intermetallic TiTaCo3Ga [P3m1] was studied in r2SCAN meta-GGA, where its volume equals 13.1 Å³ per atom. Within DFT (PBEsol), magnesium orthovanadate [Cmce] is found to have a volume of 11.0 Å³ per atom. RaSiP2 [C2/c] was studied in r2SCANh, where its volume equals 26.8 Å³ per atom. Within r2SCAN meta-GGA, manganese zinc germanide (MnZnGe) [Amm2] is found to have a volume of 16.1 Å³ per atom. PdSn2 [Pm-3m] was studied in r2SCAN meta-GGA, where its volume equals 22.4 Å³ per atom. Experiment gives PdSn2 (I41/acd) a volume of 21.37 Å³/atom (diffraction). Tb4Y12As15Te [Im-3m] was studied in r2SCAN+rVV10, where its volume equals 24.8 Å³ per atom. Within r2SCAN meta-GGA, Rb3Sc3Po2Se4 [C2/m] is found to have a volume of 30.8 Å³ per atom. tantalum chromium carbide (Ta5Cr2C5) [I4/mmm] (treated as non-magnetic) was studied in r2SCAN meta-GGA, where its volume equals 11.3 Å³ per atom. CsGe2Nb8Te8 [P4/m] (treated as non-magnetic) was studied in r2SCAN+rVV10, where its volume equals 27.5 Å³ per atom. magnesium monosulfide [F-43m] was studied in r2SCAN+rVV10, where its volume equals 22.5 Å³ per atom. In the lab, MgS (Fm-3m) shows a volume of 17.61 Å³/atom (diffraction). sodium platinum telluride (Na6Pt2Te3) [P6/mmm] was studied in r2SCAN+rVV10, where its volume equals 31.3 Å³ per atom. manganese iron arsenide (MnFeAs) [F-43m] was studied in r2SCAN meta-GGA, where its volume equals 14.8 Å³ per atom. In the lab, MnFeAs (P4/nmm) shows a volume of 14.00 Å³/atom (diffraction). Within r2SCAN meta-GGA, intermetallic Zr6Zn7Al13 [Cmmm] is found to have a volume of 16.7 Å³ per atom. Within r2SCAN meta-GGA, palladium chromium oxide (PdCr2O6) [P2/m] is found to have a volume of 9.7 Å³ per atom. La6(NH2)2As5 [P21/c] was studied in r2SCAN+D4, where its volume equals 22.1 Å³ per atom. TlB4O6 [R-3] was studied in r2SCAN meta-GGA, where its volume equals 12.1 Å³ per atom.